| compound | space group | case | lab value | theory | remark | formation energy [eV per atom] |
|---|---|---|---|---|---|---|
| NbMoN2 | P-3m1 | - | - | DFT (PBEsol) | - | -0.84 |
| ScInAl2O6 | Cm | - | - | r2SCAN meta-GGA | doubtful: it includes the strain energy of another functional's geometry | -3.09 |
| tetragonal Pb₂STe | P4/mmm, #123 | - | - | DFT (PBE) | doubtful: it includes the strain energy of another functional's geometry | -0.38 |
| trigonal B₂AsSb | P3m1, #156 | - | - | SevenNet-0 (machine-learned potential) | - | 0.18 |
| hexagonal Ni-Hg-Sn compound Ni₂HgSn | P6mm, #183 | - | - | PET-OMat-S (machine-learned potential) | - | -0.07 |
| trigonal Si₃GeSn₂ | P3m1, #156 | - | - | SCAN | doubtful: it includes the strain energy of another functional's geometry | 0.15 |
| LuCo4B | P6/mmm | spins ferromagnetic | - | r2SCAN+rVV10 | doubtful: it includes the strain energy of another functional's geometry | -0.26 |
| trigonal Cd₃S₂Te | P3m1, #156 | - | - | r2SCAN meta-GGA | doubtful: it includes the strain energy of another functional's geometry | -0.69 |
| monoclinic Mo₄STe₇ | Cm, #8 | - | - | r2SCAN meta-GGA | doubtful: it includes the strain energy of another functional's geometry | -0.36 |
| cubic beryllium zinc selenide (Be₃ZnSe₄) | P-43m, #215 | - | - | PET-OMat-S (machine-learned potential) | - | -0.76 |
| cubic Ba-Hf-Al compound BaHfAl₄ | F-43m, #216 | - | - | MACE-MPA-0 (machine-learned potential) | - | -0.06 |
| GaSbSe3 | Immm | - | - | MACE-MPA-0 (machine-learned potential) | - | -0.17 |
| monoclinic indium gallium aluminum antimonide (InGa₂Al₂Sb₅) | Cm, #8 | - | - | DFT-LDA | - | -0.13 |
| γ-InSe | R3m | - | formation enthalpy = -118 kJ/mol (at 298 K) | RPBE+D3 | - | -0.57 |
| rhombohedral Ag-Cu-Al compound AgCu₅Al₂ | R-3m, #166 | - | - | DFT (PBEsol) | doubtful: it includes the strain energy of another functional's geometry | -0.13 |
| SnGeSi14 | P-42m | - | - | r2SCAN+rVV10+SOC | doubtful: it includes the strain energy of another functional's geometry | 0.04 |
| hexagonal ScB₇N₈ | P-6m2, #187 | - | - | PET-OMat-S (machine-learned potential) | doubtful: it includes the strain energy of another functional's geometry | -0.34 |
| tetragonal strontium zirconium hafnium oxide (Sr₂ZrHfO₆) | P4/mmm, #123 | - | - | r2SCAN meta-GGA | doubtful: it includes the strain energy of another functional's geometry | -3.65 |
| rhombohedral platinum palladium silicide (PtPd₃Si₄) | R3, #146 | - | - | AM05 | doubtful: it includes the strain energy of another functional's geometry | -0.48 |
| tetragonal strontium lead titanium oxide (Sr₂PbTiO₆) | P4mm, #99 | - | - | DFT (PBEsol) | - | -2.47 |
| CdSnO2 | P4mm | - | - | DFT (PBE) | doubtful: it includes the strain energy of another functional's geometry | -0.97 |
| Pb3ZrTi2O9 | Pmm2 | - | - | PW91 | - | -2.49 |
| orthorhombic copper aluminum fluoride (CuAlF₄) | Cmmm, #65 | - | - | DFT (PBE) | - | -2.60 |
| Se2SiO6 | P21/c | - | - | DFT-LDA | - | -1.74 |
| trigonal zirconium tantalum nitride (ZrTa₂N₃) | P-3m1, #164 | - | - | PET-OMAD-S (machine-learned potential) | - | -1.40 |
| trigonal cadmium niobium antimonide (CdNbSb₂) | P3m1, #156 | - | - | MACE-MPA-0 (machine-learned potential) | - | 0.30 |
| Al5Co2MnNi2 | P4/mmm | - | - | DFT (PBEsol) | - | -0.57 |
| tetragonal Mn-Ag-Al compound Mn₂AgAl | P4/mmm, #123 | ferromagnetic configuration | - | DFT-LDA | - | 0.21 |
| L21 CrCo₂Al | - | - | - | MACE-MPA-0 (machine-learned potential) | - | -0.25 |
| cubic barium calcium iron hydride (BaCaFeH₆) | F-43m, #216 | - | - | SevenNet-0 (machine-learned potential) | - | -0.51 |
| cubic lead lanthanum nickel sulfide (PbLaNi₂S₆) | Fm-3m, #225 | - | - | DFT (PBE) | - | -0.57 |
| PtCu3Al4 | P4/mmm | - | - | PET-MAD-S 1.6 (machine-learned potential) | - | -0.39 |